Within r²SCAN, Li2Ga (space group Cmcm) is found to have a bulk modulus K of 35 GPa.

Within GGA-PBE, Ni2O3 (space group Pbcn) is found to have a bulk modulus K of 216 GPa.

Nb2NiC2 (space group I4/mmm, #139) was studied in r²SCAN, where its bulk modulus K equals 257 GPa.

Within r²SCAN, NiGe2 (space group Fm-3m) is found to have a bulk modulus K of 122 GPa.

Nb2BN (space group Cmcm, #63) was studied in GGA-PBE, where its bulk modulus K equals 285 GPa.

Within r²SCAN, Y3Sc2Al5B20 (space group Cmmm, #65) is found to have a bulk modulus K of 186 GPa.

Mn3GeC (space group Pm-3m) was studied in r²SCAN, where its bulk modulus K equals 100 GPa.

Sc2TiRh4Be (space group P4/mmm) (no spin) was studied in r²SCAN, where its bulk modulus K equals 173 GPa.

Na2Ti5O8N2 (space group Cm) was studied in r2SCAN+rVV10, where its bulk modulus K equals 79 GPa.

Within r2SCAN+U, MnFeO3(OH) (space group Pm, #6) is found to have a bulk modulus K of 182 GPa.

low-temperature clinopyroxene LiVSi2O6 was studied in r2SCAN+U, where its bulk modulus K equals 103 GPa.

Within r²SCAN, Li3Tl (space group Pm-3m, #221) is found to have a bulk modulus K of 23 GPa.

Within r²SCAN, Hf2PbC MAX phase is found to have a bulk modulus K of 134 GPa.

Within r²SCAN, EuPtCd (space group Pnma) is found to have a bulk modulus K of 76 GPa.

Tl2Sb2S (space group R-3m, #166) was studied in r2SCAN+rVV10, where its bulk modulus K equals 20 GPa.

BaNiSi2O6 (space group I4/mmm, #139) was studied in r2SCAN+rVV10, where its bulk modulus K equals 93 GPa.

YB3C (space group Cmmm, #65) was studied in r²SCAN, where its bulk modulus K equals 161 GPa.

KGaMo2O8 (space group P-3m1, #164) was studied in r²SCAN, where its bulk modulus K equals 42 GPa.

Within r²SCAN, Cr2WO6 (space group P-31m, #162) is found to have a bulk modulus K of 261 GPa.

Within r2SCAN+rVV10, RbFe2Cl2F5 (space group P4/mbm, #127) is found to have a bulk modulus K of 34 GPa.

BaPdS2 (space group Cmcm, #63) was studied in r2SCAN+rVV10, where its bulk modulus K equals 49 GPa.

CrSbO4 (space group Cmmm, #65) was studied in r2SCAN+U, where its bulk modulus K equals 222 GPa.

Within r²SCAN, K2NiF4-type Ca2SiO4 is found to have a bulk modulus K of 172 GPa. Experimentally, Ca2SiO4 (P21/c) has a bulk modulus of 103 GPa (powder).

BeB2O4 (space group Iba2, #45) was studied in r2SCAN+rVV10, where its bulk modulus K equals 51 GPa.